First-principles data

## Te2 Zr1 [#164], under 2 GPa pressure
PBE+D3(BJ) results
theoretical energy gap: 0.00 eV

## F2 Pb1 [#225], under 2.5 GPa pressure
PBE0@PBE results
theoretical energy gap: 6.42 eV
experiment: F2 Pb1 (Fm-3m) at ambient pressure: band gap = 5.84 eV (298 K, reflectance)

## Ge4 S1 Se2 Te1 [#6], [100] axis strained uniaxially by +1.5%
PBE0@PBE results
theoretical energy gap: 1.78 eV

## Mg3 Se1 Te2 [#186]
DFT-PBE results
theoretical energy gap: 1.88 eV

## Li1 P3 Ta1 Tl1 [#40]
DFT-PBEsol results
theoretical energy gap: 0.00 eV

## MoSeTe [P-6m2], +5.4% shear strain between [11-20] and [1-100]
DFT-PBE results
remark: doubtful: the gap is so narrow that the bands may be crossed or inverted
theoretical energy gap: 0.13 eV

## ZrSe2, sheet, on the lattice of TiSe2
DFT-PBEsol results
theoretical energy gap: 0.00 eV

## C2 N3 Nb2 W3 [#187], +2% biaxial (0001) strain at constant perpendicular cell length
DFT-PBEsol results
theoretical energy gap: 0.00 eV

## F1 Hf1 N1 [#216]
GW (G₀W₀@LDA) results
remark: doubtful: the step to a band edge, which was taken from another method's bands, may not hold here
theoretical energy gap: 5.54 eV

## Al1 Sb1, 2D sheet, -1.5% in-plane uniaxial strain perpendicular to the shortest lattice vector
LDA (VWN) results
theoretical energy gap: 0.00 eV

## O1 Sn1 [#31]
hybrid DFT (HSE06) results
theoretical energy gap: 2.19 eV
experiment: O1 Sn1 (P4/nmm): band gap = 0.7 eV

## wurtzite MgS [P63mc]
hybrid DFT (HSE06) results
theoretical energy gap: 4.55 eV

## Na1 Sn3 [#221], [001] axis strained uniaxially by -2.4%
DFT (r2SCAN) results
theoretical energy gap: 0.00 eV

## Br1 Hf2 P1 Si2 [#99], same cell size and shape as Hf2Si2PCl
r2SCAN+SOC results
theoretical energy gap: 0.00 eV

## Ag1 Ir1 Mo1 W1 [#25]
LAK results
theoretical energy gap: 0.00 eV

## cubic perovskite CsSnBr3, biaxial ε_∥ = -1.2%, (111) plane
PBEsol+SOC results
theoretical energy gap: 0.18 eV

## B4 P1 Sb3 [#215]
LDA+SOC results
theoretical energy gap: 0.74 eV

## SnSiC2 [P3m1]
DFT (LDA) results
theoretical energy gap: 0.97 eV

## Ag1 I2 Tl1 [#140], biaxial ε_∥ = +0.5%, (001) plane
HSE06@PBE results
theoretical energy gap: 1.81 eV

## Hf1 N4 Si2 [#160], -3% biaxial (11-20) strain at constant perpendicular cell length
HSE06@PBE results
theoretical energy gap: 3.48 eV

## C6 Si5 Sn1 [#8], biaxial ε_∥ = -2.4%, (001) plane
DFT-PBE results
theoretical energy gap: 1.91 eV

## KLiH2S2 [P-4m2]
PBE0 results
theoretical energy gap: 4.89 eV

## Ag1 Mg1 P1 [#62]
hybrid DFT (HSE06) results
remark: doubtful: the step to a band edge, which was taken from another method's bands, may not hold here
theoretical energy gap: 0.00 eV

## Al3P2Sb [P3m1]
PBE0 results
theoretical energy gap: 1.44 eV

## orthorhombic ZnSiN2 [#33], -3% axial strain along [001] at fixed cross-section
GLLB-SC results
theoretical energy gap: 5.45 eV

## Mo1 Se2, 2D sheet
DFT (r2SCAN) results
theoretical energy gap: 1.51 eV

## ReSeTe [P3m1], on the lattice of WSeTe
PBE+D3(BJ) results
theoretical energy gap: 0.00 eV

## lonsdaleite (C) [#194]
PBE0@PBE results
theoretical energy gap: 4.99 eV
experiment: C (diamond, Fd-3m): band gap = 5.47 eV

## Al1 N5 Sc4 [#139]
revPBE results
remark: doubtful: the gap is so narrow that the bands may be crossed or inverted
theoretical energy gap: 0.14 eV

## Li1 Nb1 O3 [#12]
mBJ results
theoretical energy gap: 4.44 eV
experiment: Li1 Nb1 O3 (R3c): optical gap = 3.79 eV

## CsCl-type TiAu
DFT-PBEsol results
theoretical energy gap: 0.00 eV

## Hf1 O6 Pb1 Ru2 [#123]
hybrid DFT (HSE06) results
theoretical energy gap: 0.00 eV